First-principles data

crystal & symmetry & case & method & remark & result & lab value \\
\hline
Sc$_3$FeO$_6$ & Cmc2$_1$ & collinear AFM, moments changing sign from one (001) plane to the next & GGA-PBEsol & - & largest spin moment on one atom 3.728 μB; energy relative to the ferromagnetic start -28.90 meV per Fe atom & - \\
caesium manganese chloride & Pm$\bar{3}$m & (001) biaxial strain, ε$_∥$ = +3%, ε$_⊥$ = 0 & r²SCAN & - & largest spin moment on one atom 4.388 μB & - \\
Gd$_2$MoO$_6$ & I$\bar{4}$2m & at a pressure of 12 GPa & GGA-PBEsol & - & largest spin moment on one atom 6.774 μB & - \\
BaMnOsO$_6$ & P312 & -1.5% equibiaxial strain in (0001) & HSEsol & - & largest spin moment on one atom 2.951 μB & - \\
Rb$_3$NiO$_2$ & P4$_2$/mnm & FM state & PBEsol+U & - & largest spin moment on one atom 0.996 μB & - \\
BaEr2CuO5 & Immm & - & GGA-PBEsol & - & largest spin moment on one atom 2.846 μB & - \\
DyCu2Si2 & I4/mmm, #139 & - & r²SCAN & - & largest spin moment on one atom 4.725 μB & ordered moment = 8.2 μB (for Dy, neutron powder diffraction) \\
SeO$_4$ & C2/c & - & MVS & not the ground state & largest spin moment on one atom 0.491 μB & - \\
Cu$_2$NiO$_2$ & C2/c & AFM ↑↓↑↓ & DFT-LDA & - & largest spin moment on one atom 1.147 μB; energy relative to the parallel start 66.77 meV per Ni atom & - \\
chromous sulfide & P6$_3$/mmc & - & PBEsol+SOC & not the ground state & largest spin moment on one atom 2.262 μB; largest orbital moment on one atom, in size 0.007 μB & CrS (monoclinic, C2/c): ordered moment = 3.4 μB (for Cr, neutron diffraction) \\
neptunium(III) bromide & P6$_3$/m & +2.4% equibiaxial strain in (0001) & HSE & - & largest spin moment on one atom 3.835 μB; energy relative to the unstrained cell 2.902 meV/atom; mean in-plane stress, positive in tension 0.583 GPa & - \\
BaNpO$_3$ & Pm$\bar{3}$m & - & HISS & - & largest spin moment on one atom 2.608 μB & - \\